Within r2SCAN, SrLaCrTcO6 (space group R3) is found to have a volume per atom of 12.0 A^3/atom.
Within r²SCAN+rVV10, InCsCl3 (space group Fm-3m) is found to have a volume per atom of 32.4 A^3/atom.
Within r²SCAN+U, Rh2Fe2O5F3 (space group Amm2) is found to have a volume per atom of 10.9 A^3/atom.
Within r²SCAN+rVV10, LiGeCl3 (space group P213) is found to have a volume per atom of 23.2 A^3/atom.
Bi3LiO4Cl2 (space group Amm2) was studied in r²SCANh, where its volume per atom equals 18.0 A^3/atom.
Within r²SCAN+U+rVV10, manganous bromide (space group P-1) is found to have a volume per atom of 26.4 A^3/atom.
Within r2SCAN, AlZr3N (space group Cmcm) is found to have a volume per atom of 17.5 A^3/atom.
FeVB3 (space group Cmcm) was studied in PBE, where its volume per atom equals 7.9 A^3/atom.
Be4CaBaN4 (space group I422) was studied in r²SCAN+rVV10, where its volume per atom equals 12.1 A^3/atom.
Within PBE+U, Co3O5B (space group P2/m) is found to have a volume per atom of 9.5 A^3/atom. As measured, Co3O5B (Pbam) has a volume of 9.47 Å³/atom (diffraction).
Rb2NbClF6 (space group Fmm2) was studied in r²SCAN+rVV10, where its volume per atom equals 22.5 A^3/atom.
RuMnBiO6 (space group P42nm) was studied in r2SCAN, where its volume per atom equals 11.6 A^3/atom.
Mn4Fe7Ge4 (space group P-43m) was studied in PBE, where its volume per atom equals 12.1 A^3/atom.
NaSc2TaC2 (space group P63/mmc) (no spin) was studied in r2SCAN, where its volume per atom equals 17.3 A^3/atom.
Within r2SCAN, Sc2IrGa8 (space group P4/mmm) (no spin) is found to have a volume per atom of 17.0 A^3/atom.
Within r²SCAN+D4, POCl5 (space group P21/m) is found to have a volume per atom of 27.1 A^3/atom.
V2Co3O10 (space group R-3m) was studied in r2SCAN, where its volume per atom equals 12.9 A^3/atom.
Within r2SCAN, ordered Zr0.5Ti0.5Se (space group P-6m2) is found to have a volume per atom of 18.6 A^3/atom.
rubidium cadmium trichloride (space group Pnma) was studied in PBE, where its volume per atom equals 29.1 A^3/atom. Experimentally, it has a volume of 26.90 Å³/atom (diffraction).
Within PBE, aluminum orthoarsenate (space group P3121) is found to have a volume per atom of 14.5 A^3/atom. As measured, it has a volume of 13.66 Å³/atom (diffraction).
Within r2SCAN, Mn3Ca2Sb2O12 (space group R-3) is found to have a volume per atom of 11.6 A^3/atom.
Within r2SCAN, defect chalcopyrite mercury gallium telluride (space group I-4) is found to have a volume per atom of 32.7 A^3/atom.
Within r2SCAN, Pt10Lu7 (space group Cmce) (non-spin-polarized) is found to have a volume per atom of 19.2 A^3/atom.
double perovskite TbKCs2Cl6 was studied in r²SCAN0, where its volume per atom equals 35.1 A^3/atom.
SnCdBa (space group P63/mmc) was studied in r2SCAN, where its volume per atom equals 34.5 A^3/atom.
MoAlCl6 (space group P-1) was studied in r²SCAN+rVV10, where its volume per atom equals 22.4 A^3/atom.
Sn2InAu2 (space group P63mc) was studied in r2SCAN, where its volume per atom equals 23.9 A^3/atom.
NaBr2 (space group R-3m) was studied in r2SCAN, where its volume per atom equals 31.5 A^3/atom.
ThOBr (space group R-3m) was studied in r²SCAN+rVV10, where its volume per atom equals 23.7 A^3/atom.
NiCaF5 (space group C2/m) was studied in r²SCAN+U, where its volume per atom equals 13.1 A^3/atom.
Within r2SCAN, SrHgSbH (space group P3m1) is found to have a volume per atom of 24.0 A^3/atom.
Within r²SCAN+rVV10, tolbachite (CuCl2) (space group C2/m) is found to have a volume per atom of 21.2 A^3/atom. In the lab, it shows a volume of 21.92 Å³/atom (diffraction).